[GGA-PBE] Co₂Ni₃Si₁₀ (cobalt nickel silicide) (R3̄m, no. 166), +1.6% (0001) biaxial strain: near-Fermi-level density of states (DOS, window half-width ≈ 0.4 eV) = 0.236 states/eV per atom
[PBE+D3] LiAgClBr (P4/mmm, no. 123), (100) in-plane biaxial strain of +2.4%, no out-of-plane cell relaxation: strain energy = 6.189 meV/atom, average in-plane stress (σxx + σyy)/2 (tensile > 0) = 1.824 GPa
[r²SCAN] MoPAs (Cm, no. 8): minimum first-shell distance around Mo = 2.483 Å, maximum distance from Mo to its first-shell neighbors = 3.249 Å
[r²SCAN] α-MoSi₂ (I4/mmm, no. 139), (110) in-plane biaxial strain of +1.5%, no out-of-plane cell relaxation: calculated energy band gap = 0.00 eV
[GGA-PBE] Hf3VCN3 (Amm2), spins alternating (100) planes: density = 11.84 g/cc, average nearest-neighbour interatomic distance = 2.203 Å
[PET-MAD-S 1.6 (machine-learned potential)] PbZnS₂ (lead zinc sulfide) (R3̄m, no. 166): frequency of the lowest Γ-point optical mode (negative values denote imaginary frequencies) = -30.41 cm-1
[vdW-DF-cx] La₂ScNb intermetallic (Pmm2, no. 25) (remark: doubtful): average electron speed at the Fermi level = 2.384 10⁵ m/s
[GGA-PBE] Ba₂CuWO₆ (barium copper tungsten oxide) (P4/mmm, no. 123), P4/mmm configuration, 67% heteroatomic pairs (remark: doubtful): near-Fermi-level density of states (DOS, window half-width ≈ 0.4 eV) = 0.233 states/eV per atom
[GGA-PBEsol] Sn3MgO4, sheet: average nearest-neighbour interatomic distance = 2.090 Å, distance between the outermost atomic planes = 2.368 Å, cell parameter a = 3.899 Å, ⟨dNN⟩ (Mg site, 4-fold coordination) = 1.990 Å
[GGA-PBEsol] ScAlO₃ (scandium aluminum oxide) (R3c, no. 161), uniaxial strain ∥ [11̄00]: +1%: V/N = 9.8 Å^3/atom; vs experiment: unstrained ScAlO3 (Pnma): volume 9.30 Å³/atom (293 K, diffraction)
[GGA-PBEsol] Hf₂VN₃ (hafnium vanadium nitride) (Immm, no. 71), ferromagnetic: near-Fermi-level density of states (DOS, window half-width ≈ 0.4 eV) = 0.458 states/eV per atom, spin polarization near the Fermi level = 17.87 %, maximum local spin moment = 0.972 μ_B
[RPBE] rhombohedral LaFeO₃ (R3̄c, no. 167): net spin moment = 0.66 μB/atom; vs experiment: LaFeO3 (orthorhombic perovskite, Pnma): saturation moment per atom 0.0088 μB (single crystal, in a saturating field, weak ferromagnetic moment of canted antiferromagnet, bulk)
[SevenNet-0+D3(BJ) (machine-learned potential)] Al₂AsP (R3m, no. 160): V/N = 21.4 Å^3/atom
[PET-OMAD-S (machine-learned potential)] HfNbCN (P4/mmm, no. 123), same cell size and shape as TiNbCN: arithmetic mean of the Voigt and Reuss shear moduli = 196.2 GPa, VRH Young's modulus = 505.9 GPa, C11 = 657.5 GPa, C12 = 396.1 GPa, C13 = 149.1 GPa, C33 = 893.2 GPa
[r²SCAN] H₂MnO₂, 2D sheet, isotropic in-plane strain of +2%: maximum local spin moment = 4.579 μ_B, strain energy = 3.512 meV/atom, average in-plane stress σ2D (+ tensile, − compressive) = 1.557 N/m
[GGA-PBE] ZrTi₂N₃ (zirconium titanium nitride) (P3̄m1, no. 164), +3% (101̄0) biaxial strain: near-Fermi-level density of states (DOS, window half-width ≈ 0.2 eV) = 0.397 states/eV per atom
[PET-OMAD-S (machine-learned potential)] Mg₂STe (P3m1, no. 156), +2.4% (112̄0) biaxial strain: strain energy = 6.111 meV/atom, average in-plane stress (σxx + σyy)/2 (tensile > 0) = 1.541 GPa
[PET-OMat-S (machine-learned potential)] In₂SeS, 2D sheet: frequency of the lowest Γ-point optical mode (negative values denote imaginary frequencies) = 33.33 cm-1
[GGA-PBEsol] In₃GaP₄ (indium gallium phosphide) (Amm2, no. 38): formation energy per atom = -0.24 eV atom⁻¹
[r²SCAN] WMoSe2Te2, sheet (remark: doubtful): ionization potential = 4.83 eV
[GGA-PBEsol] In₂GaAlAs₃P (Cm, no. 8), (001) in-plane biaxial strain of +2.4%, no out-of-plane cell relaxation (remark: doubtful: the gap is so narrow that the bands may be inverted): conduction-band effective mass = 0.02 m_0
[GGA-PBEsol] zinc-blende ZnSe (F-43m), +1.5% biaxial strain in the (001) plane: strain energy = 1.975 meV/atom, average in-plane stress (σxx + σyy)/2 (tensile > 0) = 1.077 GPa
[MACE-MPA-0+D3(BJ) (machine-learned potential)] In₃GaSe₂S₂ (R3m, no. 160), +1.6% (0001) biaxial strain: V/N = 27.9 Å^3/atom
[DFT-LDA] VSn₂S₅Se (P3m1, no. 156): net spin moment = 0.11 μB/atom
[PET-MAD-S 1.6 (machine-learned potential)] KCo₂In₉ intermetallic (P6/mmm, no. 191), 2 GPa: V/N = 22.6 Å^3/atom; vs experiment: KCo2In9 (P6/mmm) at ambient pressure: volume 23.63 Å³/atom (293 K, diffraction)
[PET-OMAD-S (machine-learned potential)] InGa2P3 (Cmc21), +2% uniaxial strain along [100], other dimensions held: strain energy = 3.330 meV/atom, longitudinal stress in uniaxial tension (+) or compression (−) = 2.410 GPa
[RPBE] Ta (Im-3m): V/N = 18.6 Å^3/atom; vs experiment: volume 18.01 Å³/atom (diffraction)
[GFN1-xTB (tight binding)] WMo₂ReSe₈ (tungsten molybdenum rhenium selenide) (Pmm2, no. 25) (remark: doubtful: it relaxed to a cell whose proportions differ from the given one's by over 8%): bulk modulus K = 45 GPa
[PET-OMat-S (machine-learned potential)] K₄Sb₃ (potassium antimonide) (Cmcm, no. 63): frequency of the lowest Γ-point optical mode (negative values denote imaginary frequencies) = 32.41 cm-1
[GGA-PBEsol] alpha-Ti: near-Fermi-level density of states (DOS, window half-width ≈ 0.2 eV) = 1.068 states/eV per atom, average electron speed at the Fermi level = 2.517 10⁵ m/s, intraband plasma frequency ωp (isotropic average) = 3.947 eV, ħω_p,ab = 3.911 eV, Drude plasma energy ħω_p along the c axis = 4.016 eV, orientation-averaged ρλ product = 11.38 10⁻¹⁶ Ω m²; vs experiment: plasma energy 2.52 eV (Drude fit by eye to infrared optical constants)
[GFN1-xTB (tight binding)] WMo₃S₈ (tungsten molybdenum sulfide) (P6̄m2, no. 187), -0.8% (0001) biaxial strain (remark: doubtful: it relaxed to a cell whose proportions differ from the given one's by over 8%; without LO-TO splitting): maximum zone-center phonon frequency (no LO-TO splitting) = 449 cm-1
[SevenNet-0 (machine-learned potential)] LaZn₅ intermetallic (P6/mmm, no. 191), -0.8% (0001) biaxial strain: V/N = 18.4 Å^3/atom; vs experiment: unstrained LaZn5 (P6/mmm): volume 18.36 Å³/atom (296 K, diffraction)